Calculated properties

| formula | space group | case | theory | result | observed |
|---|---|---|---|---|---|
| VPd₂Au | P4/mmm | - | hybrid DFT (HSE06) | lowest optical phonon frequency at Γ (imaginary shown as negative) 72.64 cm⁻¹ | - |
| ordered In₀.₇₅Ga₀.₂₅P₀.₇₅As₀.₂₅ | Cm | +1.2% biaxial strain parallel to (001) | DFT (LDA) | mean atomic volume 24.5 Å³ per atom | - |
| HfSiO₄ (hafnium silicate) | I4₁/amd | -3% biaxial strain parallel to (001) | DFT (r2SCAN) | mean atomic volume 10.4 Å³ per atom | unstrained HfSiO4 (I41/amd): volume = 10.73 Å³/atom (diffraction) |
| InAlO3 | R3c | - | DFT (PBEsol) | Hill-averaged shear modulus GH 101.3 GPa; Young's modulus (Voigt–Reuss–Hill average) 256.2 GPa; single-crystal elastic constant C11 375.1 GPa; single-crystal elastic constant C12 155.5 GPa; single-crystal elastic constant C13 92.26 GPa | - |